First-principles data

beta-quartz silicon(IV) oxide
functional: MACE-MPA-0 (machine-learned potential)
E$_{form}$: -2.97 eV atom⁻¹
expt.: SiO2 (P3221): formation enthalpy = -910.6 kJ/mol (298.15 K, CODATA key value)

Pb$_2$TiTaO$_6$ [P4/mmm, tetragonal]
functional: rSCAN
remark: doubtful: it includes the strain energy of another functional's geometry
E$_{form}$: -2.49 eV atom⁻¹